cuprous aluminum tetrachloride in I-4, #82; HSE06; volume 27.4 Å³/atom [lab value: CuAlCl4 (Pna21): volume = 25.06 Å³/atom (293 K, diffraction)]
inverse perovskite Ti3InN; GGA-PBEsol; shear modulus (Hill average) 33.76 GPa; Young's modulus (Hill average) 94.90 GPa; elastic constant C11 192.8 GPa; elastic constant C12 154.4 GPa; elastic constant C44 49.27 GPa; Poisson's ratio (Hill average) 0.405
CuPdP in F-43m; LDA; formation energy -0.24 eV/atom
strontium superoxide in C2/c, #15; r²SCAN (remark: without LO-TO splitting); highest zone-center phonon 1233 cm-1
Be2Zn2STe3 in Pmm2; r²SCAN; electron effective mass 0.33 m_e
PbSn4SeTe4 in I4/mmm; PET-MAD-S 1.6 (machine-learned potential); elastic constant C44 9.04 GPa; Poisson's ratio (Hill average) 0.286; longitudinal speed of sound in a polycrystal 3.148 km/s; transverse speed of sound in a polycrystal 1.723 km/s; elastic Debye temperature 180.2 K [lab value: Pb0.2Sn0.8Se0.2Te0.8 (alloy, Fm-3m): Debye temperature = 190.5 K (from elastic constants, from measured sound speeds)]
Ru3IrGeSi3 in R3; r²SCAN+rVV10; volume 13.4 Å³/atom
La2Mn4AlGa3C2 in I4mm, #107; r²SCAN; calculated band gap 0.00 eV